Ba2UZnO6 (Fm-3m): calculated and measured properties

Lattice constant a: calculated: GGA-PBEsol 8.347 Å; HSE 8.391 Å; r²SCAN 8.398 Å | expt.: 8.397 Å (experimental value quoted from Galasso)
Highest zone-center phonon (calculated without LO-TO splitting): calculated: r²SCAN 743 cm⁻¹; GGA-PBEsol 739 cm⁻¹ | expt.: 762 cm⁻¹ (powder, Raman)